Simulation summary

PrN (Fm-3m) (+1% biaxial (001) strain at constant perpendicular cell length) was studied in SevenNet-0 (machine-learned potential) (remark: without LO-TO splitting), where its highest Γ-point phonon frequency equals 173 cm^-1.
SnPbAl₂O₆ (Pmm2) was studied in SevenNet-l3i5 (machine-learned potential) (remark: without LO-TO splitting), where its highest Γ-point phonon frequency equals 761 cm^-1.
Within GFN1-xTB (tight binding), Al4P3Sb (Cm) (remark: without LO-TO splitting) is found to have a highest Γ-point phonon frequency of 421 cm^-1.
Within rev-vdW-DF2, MoWSe₂Te₂ (P-6m2) (+2.4% biaxial (0001) strain at constant perpendicular cell length) (remark: without LO-TO splitting) is found to have a highest Γ-point phonon frequency of 319 cm^-1.
SnTiSr₂O₆ (I4/m) was studied in MACE-MPA-0 (machine-learned potential) (remark: without LO-TO splitting), where its highest Γ-point phonon frequency equals 743 cm^-1.
NiCo₂Ge₆ (P-3m1) was studied in PET-OMat-S (machine-learned potential) (remark: without LO-TO splitting), where its highest Γ-point phonon frequency equals 254 cm^-1.
HfZrSi2O8 (C222) (-1% uniaxial strain along [100]) was studied in PBE (remark: without LO-TO splitting), where its highest Γ-point phonon frequency equals 870 cm^-1. In experiments on unstrained HfZrSi2O8 (alloy, I41/amd), the highest zone-centre phonon is 1014 cm⁻¹ (Raman spectroscopy).
SnZrS₄ (P2/m) (-2% [001] uniaxial strain) was studied in PET-OMAD-S+D3(BJ) (machine-learned potential) (remark: without LO-TO splitting), where its highest Γ-point phonon frequency equals 345 cm^-1.
Within PBEsol, Rb2SiF6 (Fm-3m) (+1% uniaxial strain along [111]) (remark: without LO-TO splitting) is found to have a highest Γ-point phonon frequency of 714 cm^-1. In experiments on unstrained Rb2SiF6 (Fm-3m), the highest zone-centre phonon is 732 cm⁻¹ (powder, infrared absorption in Nujol mull).
Nb3Ir3SnGeSi2 (Pm) was studied in PET-OMat-S (machine-learned potential) (remark: without LO-TO splitting), where its highest Γ-point phonon frequency equals 450 cm^-1.
Within PET-OMat-S (machine-learned potential), Al₄AgNi₃ (Cmmm) (remark: without LO-TO splitting) is found to have a highest Γ-point phonon frequency of 346 cm^-1.
In2PAs (P-4m2) (-2% uniaxial strain along [001]) was studied in GFN1-xTB (tight binding) (remark: without LO-TO splitting), where its highest Γ-point phonon frequency equals 331 cm^-1.
La3Ta2N3O4 (I-4m2) was studied in PET-OMAD-S (machine-learned potential) (remark: without LO-TO splitting), where its highest Γ-point phonon frequency equals 779 cm^-1.
Within r2SCAN, ordered Sn₀.₅Ge₀.₅O₂ (P2/c) (-3.6% biaxial (100) strain at constant perpendicular cell length) (remark: without LO-TO splitting) is found to have a highest Γ-point phonon frequency of 874 cm^-1.
Within MACE-MPA-0 (machine-learned potential), NiSi (Pmmn) (+2.4% [010] uniaxial strain) (remark: doubtful: it relaxed to a cell whose proportions differ from the given one's by over 8%; without LO-TO splitting) is found to have a highest Γ-point phonon frequency of 346 cm^-1. Measurements on NiSi (Pnma) find a highest zone-centre phonon of 398 cm⁻¹ (film, Raman scattering at room temperature).
Within PET-MAD-S 1.6 (machine-learned potential), Al₄PAsSb₂ (P3m1) (remark: without LO-TO splitting) is found to have a highest Γ-point phonon frequency of 418 cm^-1.